DFT results

Calculations on rubidium hexafluorogermanate (space group P6₃mc) with DFT (PBE) yield a net moment of 0.0 μB/atom.

With r2SCAN+rVV10, we obtain for Mn₂RhS₄ (space group Imma) a density of 4.47 g/cm³, an energy above competing phases of 25 meV/atom, a cohesive energy of 4.44 eV/atom and a states at Fermi level of 0.20 per eV per atom.

Calculations on RaSrCrSbO6 (space group F-43m) with DFT (r2SCAN) yield a net moment of 0.0 μB/atom.

Calculations on ZnMnO₃ (space group R-3) with DFT (PBE) yield an energy of formation of -1.6 eV/atom.

With r2SCAN+rVV10, we obtain for ThGeF₈ (space group Cm) a density of 5.09 g/cm³ and a cohesive energy of 5.25 eV/atom.

Calculations on Li₂MgZnP₂ (space group R3m) with hybrid DFT (HSE06) yield a calculated band gap of 2.0 eV.

Calculations on Lu4Os3Ga5 (space group Amm2) with DFT (PBE) yield a net moment of 0.0 μB/atom.

Calculations on LiTmF₄ (space group P2₁/m) with DFT (r2SCAN) yield an energy of formation of -4.0 eV/atom.

With DFT (r2SCAN), we obtain for Li₆FeCl₈ (space group Fm-3m) a volume of 18 Å³/atom.

With DFT (r2SCAN), we obtain for NbTc2Al (space group Fm-3m) a calculated band gap of 0.0 eV.

With HSE06, on r2SCAN's cells, we obtain for Cs3OCl (space group Cmcm) a HSE06 gap's slope with pressure of 143.1 meV per GPa.

With r2SCAN+rVV10, we obtain for AlHSe (space group P2₁2₁2₁) a net moment of 0.0 μB/atom.

In the lab, NbS2 (phase not stated) shows a density of 4.4 g/cm³ and a cohesive energy of 5.68 eV per atom. Calculations on 1T-niobium disulphide with DFT (r2SCAN) yield a density of 4.27 g/cm³, an energy above competing phases of 43 meV/atom, a cohesive energy of 5.28 eV/atom and a states at Fermi level of 0.67 per eV per atom.

Calculations on MnOF (space group Pmn21) with r2SCAN+rVV10 yield a calculated least direct gap of 0.77 eV.

Calculations on Rb₃Bi₂Br₉ (space group C2) with r2SCAN+rVV10 yield a volume of 36 Å³/atom.

In the lab, CdCr2S4 (Fd-3m) shows a Curie-Weiss temperature of 155 K (from the magnetic susceptibility, on a single crystal). Calculations on spinel cadmium chromium sulfide (space group Fd-3m) (transition: Curie) with PBE linear response yield a Curie-Weiss temperature by linear response of 190 K.

With DFT (r2SCAN), we obtain for Bi₂CoHfO₆ (space group P2₁/c) a calculated band gap of 1.5 eV.

With r2SCAN+rVV10, we obtain for Tl2MoSe4 (space group Pnma) a calculated band gap of 1.3 eV.

With DFT (r2SCAN), we obtain for BaFeGe₂O₆ (space group I4/mmm) a density of 4.69 g/cm³, an energy above competing phases of 78 meV/atom and a cohesive energy of 5.17 eV/atom.

Calculations on HfN2 (space group P63/mmc) with an optimally tuned hybrid (PBE-based, with a spin-orbit correction) yield a calculated excess of the least direct gap over the band gap, by the optimally tuned hybrid of 0.02 eV.

In the lab, VPO4 (Cmcm) shows a volume of 10.65 Å³/atom (diffraction). Calculations on vanadium(III) phosphate (space group Pmn2₁) with r2SCAN+rVV10 yield a volume of 10 Å³/atom.

With DFT (r2SCAN), we obtain for LiGdPb₆ (space group Fm-3m) an energy of formation of -0.3 eV/atom.

Calculations on Ti₃Cu (space group Pm-3n) with DFT (PBE) yield a shear modulus of 54 GPa and a Young's modulus of 140 GPa.

With DFT (r2SCAN), we obtain for Na₂BaVS₄ (space group P-42₁c) a largest atomic moment of 0.86 μB, a magnetisation of 0.00 T and a lead of parallel spins over the best other order of -2 meV per magnetic atom.